DFT results

r2SCAN run on tetragonal FeMn2B2 (P4/mbm, No. 127) finished: electric field gradient Vzz at Mn = -2.25 ×10²¹ V/m², Mn quadrupolar asymmetry parameter ηQ = 0.37, magnitude of the Mn quadrupole coupling constant = 18.0 MHz, highest nuclear quadrupole resonance frequency of manganese = 5.25 MHz, electric field gradient Vzz at Fe = -0.52 ×10²¹ V/m², Fe quadrupolar asymmetry parameter ηQ = 0.00
r2SCAN run on tetragonal In5IrSr (P4/mmm, No. 123) (remark: metallic, and in good metals electrons carry most of the heat) finished: Pugh's ratio B/G = 1.67, compressional wave velocity = 3.69 km/s, shear wave velocity = 2.13 km/s, mean sound speed = 2.36 km/s, Debye temp. = 242 K, κph,min = 0.52 W m-1 K-1
r²SCAN+U+rVV10 run on monoclinic WF5 (C2/c, No. 15) finished: ΔHf = -2.68 eV/atom [measured: WF5 (C2/m): formation enthalpy -1457 kJ/mol (alkaline hydrolysis calorimetry)]
r²SCAN+U run on BaCaCoF7 (P2/c) finished: ΔHf = -3.44 eV/atom
r²SCAN shifted to the HSE06 gap run on orthorhombic VTl2LiO4 (Cmc21, No. 36) finished: long-wavelength index of refraction = 2.16, high-frequency dielectric constant = 4.67, index of refraction at 589 nm = 2.25, birefringence Δn at long wavelengths = 0.043, birefringence value (Δn) at λ = 589 nm = 0.048, Abbe coefficient = 18
r2SCAN run on cryolite-type CuNa3F6 finished: cell volume per atom = 11.9 Å3/atom
r²SCAN+U run on monoclinic NaCo(SO4)F·2H2O (P21/m, No. 11) finished: average on-site plus induced spin moment μs per Co = 3 Bohr magnetons
r2SCAN run on ZrNiRhGa (I-4m2) finished: ρλ along the worst axis = 65.8 ×10⁻¹⁶ Ω m²
r2SCAN run on K2EuP4O12 (I-4) finished: density of states effective mass for electrons = 0.35 m₀, 300 K effective density of conduction-band states NC = 5.3e+18 cm⁻³, spacing of the two lowest conduction bands in the spin channel of the CBM = 1.41 eV, absolute energy difference between the majority- and minority-spin conduction band edges = 0.06 eV, density of states effective mass of holes = 34 m₀, effective DOS Nv (T = 300 K) = 4.9e+21 cm⁻³
r2SCAN run on La2PtCuAu (P21/m) finished: cell volume per atom = 23.8 Å3/atom
r2SCAN run on tetragonal Al3Zn4PdLa2 (P-4m2, No. 115) finished: ρλ along the worst axis = 19.6 ×10⁻¹⁶ Ω m²
r2SCAN run on NdCuGe2 (Cmcm) finished: Re εr at 633 nm wavelength = -3.8, imaginary dielectric function ε2(633 nm) = 23
r2SCAN run on hexagonal Sn3La5P (P63/mcm, No. 193) finished: ΔHf = -1.12 eV/atom
r²SCAN+rVV10 run on orthorhombic Ho2Te3 (Fddd, No. 70) finished: Pugh's ratio B/G = 1.50, compressional wave velocity = 3.17 km/s, shear wave velocity = 1.88 km/s, mean sound speed = 2.09 km/s, Debye temp. = 192 K, κph,min = 0.37 W m-1 K-1
r2SCAN run on hexagonal ZnLiGe (P-6m2, No. 187) finished: average QTAIM atomic volume of Li = 3.6 Å^3, average QTAIM atomic volume of Zn = 18.3 Å^3, average QTAIM atomic volume of Ge = 26.3 Å^3
r2SCAN run on tetragonal In4Pt (I4/mmm, No. 139) finished: imaginary part of the interband dielectric function at 3 eV = 9.7, imaginary part of the interband dielectric function at 5 eV = 4.9
r2SCAN run on tetragonal Co4NbTi5 (P4/mmm, No. 123) finished: net magnetic moment μ = 0.35 μB per atom
r²SCAN+rVV10 run on TaS2Br2 (P-1) finished: average electron effective mass = 1.50 m₀
r2SCAN run on LaNi4Rh (Cmmm) finished: cell volume per atom = 14.7 Å3/atom
r2SCAN run on K3InPu2O9 (P-3m1) finished: effective DOS Nv (T = 300 K) = 7.5e+20 cm⁻³, separation of the two highest valence bands in the VBM spin channel = 0.03 eV, splitting between the highest spin-up and highest spin-down valence states = 0.92 eV
r2SCAN run on CoAgZn2 (P4/mmm) (remark: With all its spins parallel, the crystal lies 89 meV per spin above this order in r2SCAN, which is far less than in the model. So its spins don't follow the model, and none of these values can be relied on) finished: average on-site plus induced spin moment μs per Co = 1.34 Bohr magnetons
r2SCAN run on tetragonal InY2CaO (P4/mmm, No. 123) finished: ħω_p = 2.96 eV, rms Fermi velocity ⟨v_F²⟩^(1/2) = 4.29 ×10⁵ m/s, interconnect figure of merit ρλ = 24.3 ×10⁻¹⁶ Ω m², ħω_p,min = 2.41 eV, plasma frequency along the direction where it is highest = 3.21 eV, figure of merit ρλ along the optimal transport axis = 20.6 ×10⁻¹⁶ Ω m²
r2SCAN run on tetragonal PtPd5Ba8 (I-4, No. 82) finished: electronic density of states at the Fermi level N(EF) = 0.42 per eV per atom
r2SCAN run on tetragonal Co2HoB2 (I4/mmm, No. 139) finished: L* value = 75, redness (a*) = 1, color parameter b* = 8, C* = 8
r²SCAN+rVV10 run on orthorhombic Lu2BaSe4 (Pnma, No. 62) finished: electric field gradient Vzz at Ba = 3.79 ×10²¹ V/m², Ba quadrupolar asymmetry parameter ηQ = 0.46, magnitude of the Ba quadrupole coupling constant = 21.6 MHz, highest nuclear quadrupole resonance frequency of barium = 11.2 MHz
HSE06 run on orthorhombic PdNaCsAs2 (Cmcm, No. 63) finished: calculated E_gap = 1.35 eV
r2SCAN run on tetragonal RhVTi2 (P4/mmm, No. 123) finished: cell volume per atom = 15.0 Å3/atom
r²SCAN+rVV10 run on tetragonal NbCu2AgSe4 (P-42m, No. 111) finished: number of electrons in occupied 4d states per Ag atom = 9.8, band center ε_4d − E_VBM of occupied Ag states = -4.04 eV, number of electrons in occupied 3d states per Cu atom = 9.7, band center ε_3d − E_VBM of occupied Cu states = -2.33 eV, number of electrons in occupied 4d states per Nb atom = 4.2, band center ε_4d − E_VBM of occupied Nb states = -3.12 eV
r²SCAN + spin-orbit coupling run on rhombohedral TiY3Rb3S8 (R-3m, No. 166) finished: spin splitting of the valence band = 0.00 meV, valence-band spin-splitting coefficient α = 0.00 eV Å, SOC-induced conduction-band spin splitting = 0.00 meV, coefficient α of the linear-in-k spin splitting in the conduction band = 0.00 eV Å
r2SCAN run on MgVRhIr (P4mm) finished: magnetic polarization J = 0.17 T, degree of spin polarisation at the Fermi energy = 34 %
r2SCAN run on BaPd2S4 (P21/m) finished: average QTAIM atomic volume of Ba = 26.7 Å^3, average QTAIM atomic volume of Pd = 19.4 Å^3, average QTAIM atomic volume of S = 23.0 Å^3
r2SCAN run on orthorhombic CrZn3N4 (Pmn21, No. 31) finished: average electron effective mass = 2.00 m₀